DFT results

Ti2NiAu (P4mm), +2.4% biaxial strain in the (100) plane, other dimensions held by r²SCAN => mean distance to the nearest neighbour 2.655 Å, shortest distance from Ti to its first shell of neighbours 2.552 Å, longest distance from Ti to its first shell of neighbours 3.345 Å
Li$_{4}$Sr$_{3}$Ge$_{2}$N$_{6}$ (C2/m) by DFT-LDA => volume 12.5 Å³ per atom; vs observed: volume 12.94 Å³/atom (diffraction)
Mg$_{3}$Cd$_{3}$Se$_{2}$Te$_{4}$ (P3m1), (0001) plane strained biaxially by -1% by GGA-PBEsol => lowest optical phonon at the zone centre (negative if imaginary) 19.70 cm⁻¹
TiW$_{3}$CN$_{3}$ (Amm2) by MACE-MPA-0 (machine-learned potential) => shear modulus (Hill average) 187.4 GPa, Young's modulus (Hill average) 490.8 GPa, Poisson's ratio (Hill average) 0.309, longitudinal speed of sound in a polycrystal 7.056 km/s, transverse speed of sound in a polycrystal 3.707 km/s, elastic Debye temperature 573.9 K
ZrIn$_{2}$Al (I-4m2) by DFT-LDA => density of states within about 0.2 eV of the Fermi level 0.351 states/eV per atom, mean Fermi velocity 6.141 10⁵ m/s
TiRhCuSi$_{2}$ (I-4m2) by r²SCAN => phonon-limited resistivity at 300 K 42.4 μΩ cm
CdInPS (R3m) by vdW-DF2 (remark: doubtful: the gap is so narrow that the bands may be crossed or inverted) => theoretical band gap 0.11 eV
At$_{2}$I (C2) by r²SCAN+D3(BJ) => formation energy -0.42 eV per atom
Mo3W5 (Pmm2), on the lattice of Nb3W5 by r²SCAN+SOC => density of states within about 0.2 eV of the Fermi level 0.386 states/eV per atom
chalcopyrite cadmium tin arsenide by r²SCAN => lowest optical phonon at the zone centre (negative if imaginary) 44.46 cm⁻¹, mean lattice thermal conductivity at 300 K 9.132 W/(m K), lattice thermal conductivity across the c axis at 300 K 9.099 W/(m K), lattice thermal conductivity along the c axis at 300 K 9.198 W/(m K), mean lattice thermal conductivity at 300 K with a single isotope of each element 9.289 W/(m K); vs observed: thermal conductivity 7.5 W/(m K) (polycrystal, 300 K), thermal conductivity 4 W/(m K) (298 K)
rhombohedral aluminum carbide (R-3m), shear strain of +2.25% between the [1-100] and [0001] directions by r²SCAN => mean distance to the nearest neighbour 1.960 Å, shortest distance from Al to its first shell of neighbours 1.915 Å, longest distance from Al to its first shell of neighbours 2.161 Å
Ag2TeI6 (R-3) by optB88-vdW (remark: doubtful) => electron effective mass 0.99 electron masses
MgSiO3 post-perovskite (Cmcm), +2% uniaxial strain along [010] by GGA-PBEsol => lowest optical phonon at the zone centre (negative if imaginary) 191.9 cm⁻¹, mean lattice thermal conductivity at 300 K 14.53 W/(m K), mean lattice thermal conductivity at 300 K with a single isotope of each element 14.73 W/(m K); vs observed: unstrained MgSiO3 (enstatite, Pbca): thermal conductivity 4.34 W/(m K) (293 K)
CdSrO₂ (#166) by DFT-LDA (remark: without LO-TO splitting) => highest zone-center phonon 443 cm⁻¹
RbAg$_{3}$Te$_{2}$ (P-3m1) by HSE => theoretical smallest direct gap 2.723 eV
CaMg$_{2}$P$_{2}$ (P-3m1) by DFT-LDA (remark: without LO-TO splitting) => highest zone-center phonon 336 cm⁻¹